At the TM level, IrPd in No. 187 shows a theoretical band gap of 0.00 eV.

According to PBEsol+DMFT, RbNiBiF$_6$ in No. 143 has a theoretical band gap of 6.67 eV.

According to TASK, Ca$_2$SSe in No. 160 has a theoretical band gap of 3.49 eV.

According to HSE06, zinc titanium nitride in No. 156 (in the ZnHfN$_2$ lattice) has a theoretical band gap of 2.15 eV.

According to HISS, CaGa$_3$Al in No. 107 has a theoretical band gap of 0.00 eV.

At the HSE06 level, AlGaTe5 in I-4 shows a theoretical band gap of 1.85 eV.

According to PBEsol, MgZnHgO3 in P2/m has a theoretical band gap of 0.85 eV.

According to HSE06, CaScTeSe in R3m (on the lattice of CaYTeSe) has a theoretical band gap of 0.00 eV.

According to r2SCAN, Cs$_2$Sn$_2$Cl$_5$I in No. 38 ((001)-plane biaxial strain: +2%) has a theoretical band gap of 1.61 eV.

At the LDA level, AuGeAs$_2$ in No. 12 ((010)-plane biaxial strain: -0.75%) shows a theoretical band gap of 0.00 eV.

At the N12-SX level, KBaBi in No. 216 (in the KBaSb lattice) shows a theoretical band gap of 1.32 eV.

According to DD-r2SCANH, wurtzite zinc telluride in No. 186 ((10-10)-plane biaxial strain: +2.4%) has a theoretical band gap of 2.23 eV. Measurements on ZnTe (P63mc) find a band gap of 2.3 eV (nanostructure, micro-photoluminescence of single nanowires at room temperature).

At the HSE06 level, Mg$_2$CdO$_3$ in No. 71 shows a theoretical band gap of 3.28 eV.

According to HSE06, GaAlPSb in Pmm2 (+1% biaxial strain in the (010) plane) has a theoretical band gap of 0.82 eV.

According to HSE06, hexagonal diamond elemental tin has a theoretical band gap of 0.00 eV. As measured, Sn (α) has a band gap of 0.0 eV (0 K, direct).

According to r2SCAN0, AlSbSiS in No. 156 has a theoretical band gap of 2.15 eV.

At the B1WC level, Cs$_4$Na$_4$Po$_3$Te in No. 107 shows a theoretical band gap of 2.31 eV.

According to HISS, Cu3Au-type MnNi$_3$ (-2% [001] uniaxial strain) has a theoretical band gap of 0.00 eV. In experiments on unstrained MnNi3 (ordered fcc, Pm-3m), the band gap is 0 eV (metallic, no gap).

At the HSE06 level, TaCuSi2 in P4/nmm shows a theoretical band gap of 0.00 eV.

According to HSE06, CaLaPt$_2$As$_2$ in No. 164 has a theoretical band gap of 0.00 eV.

At the HSE06 level, K2NiF4-type C2S (strained +3% in shear between [001] and [100]) shows a theoretical band gap of 6.13 eV.

According to LDA, Li3SiF7 in Cm has a theoretical band gap of 6.97 eV.

According to r2SCAN+rVV10, kesterite CZGS in No. 82 has a theoretical band gap of 1.04 eV. In experiments on it, the band gap is 2.25 eV (single crystal, spectroscopic ellipsometry at room temperature).

According to sX-LDA, half-Heusler yttrium platinum antimonide has a theoretical band gap of 0.32 eV. In the lab, YPtSb (F-43m) shows a band gap of 0.16 eV (high-temperature resistivity).